DFT-LDA run on Ge1 O4 Zr1 (space group Cmmm, #65) finished: hole effective mass mh* harmonically averaged over directions = 1.693 mₑ
PBE+D3(BJ) run on wurtzite InN (space group P63mc), -0.75% biaxial strain in the (0001) plane finished: volume per atom = 16.0 Å3/atom [experiment: unstrained InN (P63mc): volume = 15.39 Å³/atom (diffraction)]
GGA-PBEsol run on Hf1 N4 Nb2 W1 (space group Pmm2, #25), +0.5% (001) biaxial strain finished: d_max from Nb to its first coordination shell = 2.239 angstrom, (001) out-of-plane strain = -0.309 %
r²SCAN+rVV10 run on B2 HfPt (space group Pm-3m) finished: volume per atom = 18.0 Å3/atom [experiment: volume = 16.85 Å³/atom (diffraction)]